DFT results

compound, symmetry, system, functional, remark, result, experiment
NaIn2, P6/mmm, -, WC, -, electronic density of states near the Fermi level (within about 0.4 eV) 0.399 states/eV per atom, -
ordered Sc0.25In0.75N, "Pm-3m, no. 221", -, LAK, -, bulk modulus B0 173 GPa, -
beta-Sn, -, "(001) face, 4.0 Å film", PET-OMat-S (machine-learned potential), -, specific surface energy 0.44 J/m^2, "Sn (I41/amd): mean surface energy 0.685 J/m² (solid-vapour, at the melting point)"
NbSiAs, "P4/nmm, no. 129", "(100) face, 8.7 Å film", DFT (PBEsol), -, electronic density of states near the Fermi level (within about 0.2 eV) 0.493 states/eV per atom, -
monoclinic wolframite NbScO4, -, "(001) face, 7.6 Å film", hybrid DFT (HSE06), -, EA 3.23 eV, -
AlInSc2O6, "R3, no. 146", "V_{O} (q = 0) (site 1 of 2), 40-atom cell", DFT (PBEsol), -, calculated widest band gap in the vicinity of the Fermi level 1.933 eV; calculated energy of the lowest unoccupied state relative to the highest occupied state 1.933 eV, -
GeS2, "P42/nmc, no. 137", "sheet, 3 layers", DFT-LDA, -, EA 4.81 eV, -
Cd, -, "(001) film, about 11 Å thick, with Ag for the outermost Cd", DFT (PBE), -, work function Φ 3.95 eV, -
ZnSb2O6, P42/mnm, "(100) surface, 7.0 Å film", rev-vdW-DF2, doubtful: it includes the strain energy of another functional's geometry, specific surface energy 1.17 J/m^2, -
AuPd, "P2/m, no. 10", "(001) face, 4.6 Å film", DFT (PBE), -, work function Φ 5.44 eV, -
HfTeS2, P21/m, "sheet, 2 layers", PBE+D3(BJ), -, electronic density of states near the Fermi level (within about 0.2 eV) 0.136 states/eV per atom, -
TiK2F6, "P-3m1, no. 164", -, DFT (PBEsol), -, lattice parameter a 5.710 Å; c lattice constant 4.641 Å, "a = 5.715, c = 4.656 Å (diffraction)"
Na2BrF, "P4/mmm, no. 123", "(110) face, 14.0 Å film", DFT (PBE), -, specific surface energy -0.07 J/m^2, -
rhombohedral Bi, "R-3m, no. 166", "(0001) face, 7.8 Å film", PBEsol+SOC, -, work function Φ 3.89 eV, "Bi (R-3m): work function 4.22 eV (relatively uncertain value, photoemission)"
wurtzite CdSe, "P63mc, no. 186", -, HSE06@PBE, -, calculated Eg (direct) 1.455 eV, band gap 1.7 eV (bulk)
Al4TaTi, "Amm2, no. 38", -, PET-OMat-S (machine-learned potential), -, average volume per atom 16.0 A^3/atom, -